Computed values

Crystal & Symmetry & System & expt. & Functional & Remark & Result \\
\hline
Sr2Ag3Au3Ga8 & Immm & - & - & DFT-PBEsol & - & density of states within about 0.4 eV of the Fermi energy 0.375 states/eV per atom; mixing enthalpy with respect to P4/mmm SrAg3Ga4 and P4/mmm SrAu3Ga4 -1.142 meV/atom \\
orthorhombic perovskite SrZrO3 & Pnma & point defect P_O (site 2 of 2), sublattice concentration 1/24 & - & ωB97X & - & computed energy gap between occupied and unoccupied states 6.658 eV; net spin magnetic moment per cell 1 Bohr magnetons; largest local magnetic moment (spin contribution) 0.351 Bohr magnetons \\
Sr3SiCl2 & C2/m & - & - & DFT-HSE06 & - & computed largest energy gap near the Fermi level 0.613 eV; computed energy gap between occupied and unoccupied states 0.613 eV \\
Ru2RhCoAl4 & R3m & (11-20) surface, 8.3 Å film & - & DFT (LDA) & - & WF 4.98 eV \\
AgBiSTe & P4/nmm & (100) facet, slab thickness = 4.7 Å & - & DFT (LDA) & - & ionization potential (IP) 5.20 eV \\
Rb4CdP2 & R-3m & point defect Si_P, sublattice concentration 1/8 & - & DFT-PBEsol & - & ΔE_sub 2.00 eV \\
zincblende BAs & - & - & band gap 1.82 eV (zincblende) & HSE12 & - & computed largest energy gap near the Fermi level 2.085 eV; computed energy gap between occupied and unoccupied states 2.085 eV \\
ZrSnS4 & C2/m & nanosheet, 2-layer stack & - & TASK & - & electron effective mass 0.78 m_0 \\
Sr2Pd2SiGe5 & Amm2 & - & - & PET-MAD-S 1.6 (machine-learned potential) & - & transverse elastic wave velocity in the polycrystal 2.225 km s⁻¹; Debye temperature ΘD from the average sound velocity 271.8 K \\
Ba4LaO5 & I4 & (100) facet, slab thickness = 17.1 Å & - & HSEsol & doubtful: it includes the strain energy of another functional's geometry & surface energy 0.56 J/m² \\
Sc4PdCu2Ga & R-3m & - & - & DFT-PBEsol & without LO-TO splitting & highest Γ-point phonon frequency 239 cm-1 \\
La2NiO4 & Cmce & - & optical gap 4.0 eV (for charge-transfer excitations, at an unstated temperature) & DFT-PBEsol & - & computed E_gap 0.00 eV \\
LaZnAl & Pnma & (010) facet, slab thickness = 9.3 Å & - & DFT-r2SCAN & - & computed E_gap 0.00 eV \\
Sr3Zr2RuO9 & P4/mmm & neutral O vacancy (site 2 of 4), 30-atom cell & - & DFT-r2SCAN & - & density of states within about 0.4 eV of the Fermi energy 0.137 states/eV per atom; spin polarization ratio near the Fermi energy -78.65 %; net spin magnetic moment per cell 2.031 Bohr magnetons; largest local magnetic moment (spin contribution) 0.684 Bohr magnetons \\
MgTiTa & P4/nmm & - & - & PET-MAD-S 1.6 (machine-learned potential) & doubtful: it relaxed to a cell whose proportions differ from the given one's by over 8% & formation enthalpy 0.08 eV/atom \\
La3Ni2Si3 & Cmcm & (110) facet, slab thickness = 7.6 Å & - & DFT-HSE06 & - & WF 3.08 eV \\
PdAl2 & Fm-3m & point defect W_Pd, sublattice concentration 1/16 & - & TM & doubtful: it includes the strain energy of another functional's geometry & ΔE_sub 3.86 eV \\
Cd2Zn3S4Se & I-4m2 & (100) facet, slab thickness = 3.9 Å & - & DFT-PBEsol & - & EA 3.60 eV \\
Pd12AuIn3 & P4/mmm & - & - & DFT (LDA) & - & density of states within about 0.4 eV of the Fermi energy 0.833 states/eV per atom \\
Sn4S5Te3 & P3m1 & neutral S interstitial, 36-atom cell, from the pure elements & - & DFT (LDA) & doubtful: it includes the strain energy of another functional's geometry & formation enthalpy -0.09 eV \\
KRbAsOF5 & Imm2 & - & - & DFT-HSE06 & - & incompressibility 19 GPa \\
TaRu2Ge & - & (100)-oriented film, thickness ≈ 8 Å, indices referred to the ordered cell, Fe substituted for the outermost Ru & - & DFT-HSE06 & doubtful & WF 4.30 eV \\
Sc3BiTe2 & - & (001)-oriented film, thickness: approx. 12 Å, indexing: ordered cell & - & mBEEF & - & computed E_gap 0.00 eV \\
SrZn3Ga2 & P6/mmm & neutral Sr vacancy, 36-atom cell & - & r²SCAN+SOC & - & density of states within about 0.4 eV of the Fermi energy 0.310 states/eV per atom \\